According to r²SCAN+D3(BJ), 1T-niobium(IV) selenide (uniaxial strain ε = +1.2% along [11̄00]) has a volume per atom of 22.0 Å³ per atom. Experimentally, unstrained NbSe2 (P-6m2) has a volume of 22.24 Å³/atom (diffraction).
At the HSE06 level, NbPtNi₂Al₄ (space group R3m) shows a computed electronic band gap of 0.00 eV.
At the r²SCAN+D3(BJ) level, YBrClI (space group P1̄) (uniaxial strain ε = -1% along [010]) shows a volume per atom of 30.5 Å³ per atom.
According to SG4, Na₆AsPS₈ (space group Pm) (uniaxial strain ε = +1% along [001]) (remark: doubtful) has an average electron effective mass of 1.89 m_e.
At the LDA level, Sr₂IrRhZn₄ (space group Amm2) (+2.25% shear deformation between [001] and [100]) shows a density of states within about 0.2 eV of the Fermi energy of 0.498 states/eV per atom.
At the r²SCAN+rVV10 level, MnGe (space group P6/mmm) (no spin) shows a volume per atom of 14.0 Å³ per atom.
According to r²SCAN+D3(BJ), NbVI₆ (space group P3̄1m) (uniaxial strain ε = -0.75% along [112̄0]) has a largest on-site spin moment of 2.467 μ_B, an elastic strain energy of 0.172 meV per atom and a σ_uniaxial (tensile > 0) of -0.172 GPa.
According to HSE06, ScVB₂O₆ (space group R3̄) (remark: doubtful) has an average electron effective mass of 6.42 m_e.
At the RS-DDH level, Ag₂VPO₆ (space group C2/m) (ε_biax = -1% in the (100) plane) shows a computed lowest direct band-gap energy E_dir of 3.853 eV.
According to r²SCAN, Ba₃SSe₂ (space group Immm) (+1.5% shear deformation between [001] and [100]) has an orientationally averaged effective hole mass (harmonic average) of 0.565 m_e, an elastic strain energy of 0.950 meV per atom and a shear stress σs of 0.572 GPa.
At the SevenNet-l3i5 (machine-learned potential) level, W₂CoAl₃ (space group R3̄m) shows a lowest optical-branch frequency at the BZ center (negative for an imaginary mode) of 87.89 1/cm.
According to SCAN, VCd₃ (space group Pm3̄m) (remark: not the ground state) has a net spin moment of 0.77 μB/atom.
At the optPBE-vdW level, BaIrRhO₆ (space group P312) (P = 4 GPa) (remark: doubtful: the average over energy may be far from the value at the Fermi level itself, and can even change the other way) shows a density of states within about 0.2 eV of the Fermi energy of 0.657 states/eV per atom.
At the WC level, LaMn2GeSi (space group I4mm) (+1.5% biaxial strain in the (001) plane) shows a net spin moment of 0.71 μB/atom.
According to PBEsol, simple hexagonal elemental silicon (space group P6/mmm) has a density of states within about 0.2 eV of the Fermi energy of 0.373 states/eV per atom and an average electron speed at the Fermi level of 14.34 10⁵ m/s.
According to r²SCAN, Cr₃Al₂B₂ (space group Cmmm) (ε_biax = +2% in the (001) plane) (remark: not the ground state) has a net spin moment of 0.54 μB/atom.